Simulation summary

formula & space group & theory & result & lab value \\
\hline
K$_{3}$(B$_{12}$H$_{12}$)I & R$\bar{3}$m, rhombohedral & r²SCAN & calculated energy gap 5.30 eV & - \\
LuCuS$_{2}$ & P2$_{1}$/c, monoclinic & r²SCAN & theoretical density 7.06 g cm⁻³; E$_{compound}$ − E$_{competing}$ phases 44 meV/atom; energy of cohesion 5.05 eV per atom & - \\
Hf$_{4}$C$_{3}$Br$_{2}$ & P$\bar{3}$m1, trigonal & r²SCAN+rVV10 & V/N 16.2 Å^3/atom & - \\
Ba$_{4}$Hf$_{3}$S$_{10}$ & I4/mmm, tetragonal & r²SCAN & V/N 26.0 Å^3/atom & - \\
Cu2BH3S4 & P1 & HSEsol & heat of formation -0.35 eV per atom & - \\
U$_{2}$Ni$_{2}$Sn & P4/mbm, tetragonal & r²SCAN & calculated energy gap 0.00 eV & band gap = 0 eV (a metal, no gap) \\
Mn$_{3}$Ni$_{5}$As$_{4}$ & Pm, monoclinic & r²SCAN & magnetic moment 0.00 μB/atom & - \\
BeGa$_{2}$S$_{4}$ & P$\bar{4}$2m, tetragonal & HSEsol & calculated E$_{g}$^dir 3.39 eV; theoretical density 3.54 g cm⁻³; E$_{compound}$ − E$_{competing}$ phases 11 meV/atom & - \\